DFT results

* Ta$_2$VCrCo$_2$ in C2/m, no. 12: HSE06 hybrid DFT theoretical band gap 0.00 eV
* BeMg$_3$S$_2$Te$_2$ in R3m, no. 160: PET-OMat-S (machine-learned potential) volume 25.7 Å³ per atom
* Ga$_4$SnSb$_2$Te in I$\bar{4}$2m, no. 121, P = 2 GPa: Hartree-Fock theoretical band gap 5.89 eV
* Na6S2Se in I4/mmm: PBEsol+D3 (remark: doubtful: it includes the strain energy of another functional's geometry) energy of formation -1.11 eV per atom
* Ge3SSeTe4 in P3m1: rVV10 volume 27.6 Å³ per atom
* Pd$_4$Au in Immm, no. 71, ε$_{biax}$ = +1% in the (010) plane: r2SCAN meta-GGA lowest optical phonon at the zone centre (negative if imaginary) 63.57 cm⁻¹
* Sr6CuN in C2/m, on the lattice of Sr6AuN: MS-B86bl density of states within about 0.2 eV of the Fermi level 0.744 states/eV per atom
* SrMgZn$_2$ in R3m, no. 160: optPBE-vdW density of states within about 0.2 eV of the Fermi level 0.596 states/eV per atom, mean Fermi velocity 5.692 10⁵ m/s
* YAsO$_3$ in R3m, no. 160: r2SCAN meta-GGA lowest optical phonon at the zone centre (negative if imaginary) 144.8 cm⁻¹, mean lattice thermal conductivity at 300 K 7.812 W/(m K), lattice thermal conductivity across the c axis at 300 K 8.463 W/(m K), mean lattice thermal conductivity at 300 K with a single isotope of each element 7.815 W/(m K)
* Sc$_2$AuIn in P4/mmm, no. 123: PET-OMat-S (machine-learned potential) (remark: without LO-TO splitting) top optical phonon 217 cm⁻¹
* CuAlSnS$_4$ in I$\bar{4}$, no. 82: HISS volume 21.9 Å³ per atom
* Nb4Co4Ga2BiSb in I-4: DFT (PBEsol) hole mass (harmonic mean over directions) 0.564 m_e, shear modulus (Hill average) 86.77 GPa, Young's modulus (Hill average) 223.2 GPa, highest zone-centre vibration of the computed cell 292.4 cm⁻¹, energy of mixing from Nb2Co2GaSb and Nb2Co2GaBi in the I-42d structure 1.777 meV/atom, Poisson's ratio (Hill average) 0.286
* La$_3$In$_2$ in Immm, no. 71, ε$_{biax}$ = -1.2% in the (010) plane: r2SCAN+SOC density of states within about 0.2 eV of the Fermi level 0.755 states/eV per atom, energy relative to the unstrained cell 2.006 meV/atom, mean in-plane stress, positive in tension -0.865 GPa
* FeNi$_2$Te$_4$ in C2/m, no. 12, P = 10 GPa: HSE06 hybrid DFT volume 18.0 Å³ per atom
* AlAs<sub>3</sub>BIn in P3m1: r2SCAN meta-GGA energy of formation -0.09 eV per atom
* cesium hexafluoroiodate(V) (CsIF$_6$) in R$\bar{3}$m, no. 166: revTPSS volume 21.1 Å³ per atom
* half-Heusler TiIrAs in F$\bar{4}$3m, no. 216: RPA@r2SCAN energy of formation -0.85 eV per atom
* Ba$_2$LaBiO$_6$ in C2/m, no. 12, [010] axis strained uniaxially by -1.5%: DFT (PBEsol) lowest optical phonon at the zone centre (negative if imaginary) 58.32 cm⁻¹
* Ag$_2$BiGaSe$_4$ in I$\bar{4}$, no. 82, in the Ag$_2$InGaSe$_4$ lattice: PBE0 theoretical smallest direct gap 2.731 eV
* ordered Cd$_{0.5}$Hg$_{0.5}$S$_{0.5}$Te$_{0.5}$ in R3m, no. 160: r2SCAN+D3(BJ)-ATM energy of formation -0.42 eV per atom
* KYRuH$_6$ in F$\bar{4}$3m, no. 216: revTPSS volume 10.6 Å³ per atom
* Ba2Zn4AlGaCd2 in Amm2: DFT (PBEsol) lowest optical phonon at the zone centre (negative if imaginary) 40.96 cm⁻¹
* ordered Sc$_{0.5}$In$_{0.5}$WN$_3$ in Pm, no. 6, ε$_{biax}$ = -2% in the (100) plane: HSE06 hybrid DFT longest distance from In to its first shell of neighbours 2.465 Å, strain normal to the (100) plane 2.385 %
* Ag$_3$CuCl$_4$ in I$\bar{4}$2m, no. 121: PET-OMat-S (machine-learned potential) volume 25.4 Å³ per atom
* MgTaIr$_2$ in I4/mmm, no. 139: r2SCAN meta-GGA theoretical band gap 0.00 eV
* GeSn10C in P3m1: M06-SX theoretical band gap 0.00 eV
* TeSe$_2$ in C2, no. 5: r2SCAN+D3(BJ) lattice constant a 7.646 Å, lattice constant b 4.274 Å, lattice constant c 5.328 Å, density 5.447 g/cm³, mean distance to the nearest neighbour 2.481 Å, β of the conventional cell 91.12 °
* H$_4$SnNCl$_3$ in R3, no. 146: r2SCAN+rVV10 energy of formation -0.84 eV per atom
* GaP$_2$ in Pa$\bar{3}$, no. 205: HSE12s theoretical band gap 0.00 eV
* VCoSi in F$\bar{4}$3m, no. 216: DFT-LDA volume 12.5 Å³ per atom [measured: VCoSi (Pnma): volume 12.23 Å³/atom (293 K, diffraction)]
* Ba$_2$CoZnN in P4/mmm, no. 123: HSE06 hybrid DFT (remark: without LO-TO splitting) top optical phonon 754 cm⁻¹
* Li<sub>2</sub>O<sub>4</sub>RbV in I-42m: PET-MAD-S 1.6 (machine-learned potential) volume 13.3 Å³ per atom